{"compound": "zirconium monosilicide", "space_group": "Cmcm", "method": "DFT-PBEsol", "density [g/cm³]": 4.934, "mean distance to the nearest neighbour [Å]": 2.727, "lattice constant a [Å]": 3.691, "lattice constant b [Å]": 6.386, "lattice constant c [Å]": 6.814, "mean distance from the Zr site to its 10 nearest neighbours [Å]": 3.055, "experimental value": "a = 3.752, b = 9.9, c = 3.749 Å (powder, Debye-Scherrer X-ray diffraction, on the paper's own axes); ZrSi (B27 orthorhombic, Pnma): density 5.56 g/cm³"}
{"compound": "ordered In0.2Al0.8Sb", "space_group": "R3m", "system": "at 3 GPa", "method": "DFT-r2SCAN", "volume [Å³ per atom]": 29.1}
{"compound": "SnSb2O6", "space_group": "R3", "method": "HSE06@PBE", "calculated band gap [eV]": 2.27}
{"compound": "MoWZr2S8", "space_group": "P3m1", "system": "-0.75% uniaxial strain along [1-100]", "method": "PBE+D3(BJ)", "calculated band gap [eV]": 0.00}
{"compound": "InBiSnTe4", "system": "atomically thin sheet", "method": "DFT-PBE", "remark": "doubtful", "electron affinity [eV]": 4.54}
{"compound": "monoclinic aluminum niobate", "system": "+4.5% biaxial strain in the (100) plane", "method": "DFT-r2SCAN", "calculated band gap [eV]": 3.78}
{"compound": "CuTa", "space_group": "R-3m", "method": "PET-OMat-S (machine-learned potential)", "elastic constant C44 [GPa]": 50.49}
{"compound": "InS", "space_group": "P63/mmc", "method": "PBE+D3(BJ)", "shear modulus (Hill average) [GPa]": 16.26, "Young's modulus (Hill average) [GPa]": 41.31, "elastic constant C11 [GPa]": 74.16, "elastic constant C12 [GPa]": 24.76, "elastic constant C13 [GPa]": 13.39}
{"compound": "ZnAuMn2", "space_group": "P4/mmm", "method": "SevenNet-0 (machine-learned potential)", "energy of formation [eV per atom]": 0.00}
{"compound": "zinc metastannate", "space_group": "R32", "system": "started as R32", "method": "DFT-PBEsol", "remark": "doubtful", "mean electronic relative permittivity": 4.868, "long-wavelength refractive index (mean over directions)": 2.206}
{"compound": "cubic BaTiO3", "space_group": "Pm-3m", "system": "+1% biaxial strain in the (001) plane", "method": "PET-OMat-S (machine-learned potential)", "energy relative to the unstrained cell [meV/atom]": 2.386, "mean in-plane stress, positive in tension [GPa]": 2.862}
{"compound": "CdI2-type vanadium ditelluride", "system": "+1% uniaxial strain along [0001]", "method": "LDA (VWN)", "calculated band gap [eV]": 0.00}